Computed values

DFT-HSE06 run on hexagonal Al6IrSi2 (P-62m) finished: computed E_gap = 0.00 eV
revPBE0 run on monoclinic HgCaO2 (C2/m) finished: computed E_gap = 4.73 eV
SCAN+rVV10 run on RuO2 (P42/mnm), (110) surface, 15.8 Å film finished: computed E_gap = 0.00 eV [lab value: bulk RuO2 (rutile, P42/mnm): band gap = 0 eV (metallic, no gap)]
HISS run on (100) orthorhombic PbSbO2I surface (Cmcm), film thickness 8.6 Å finished: computed E_gap = 2.59 eV [lab value: bulk PbSbO2I (alloy, I4/mmm): band gap = 2.48 eV (UV/Vis diffuse reflectance)]
DFT-PBEsol run on orthorhombic AlLiK2P2 (Ibam) finished: computed E_gap = 1.90 eV
r2SCAN+D3(BJ) run on monoclinic Sn2HfS6 (C2/m) finished: computed E_gap = 1.05 eV
DFT-PBEsol run on A15 V3As (Pm-3n) finished: computed E_gap = 0.00 eV [lab value: band gap = 0 eV (A15, a metal, no gap)]
DFT-HSE06 run on Y5AuSe4 (I4/m), (100) surface, 9.0 Å film finished: computed E_gap = 0.00 eV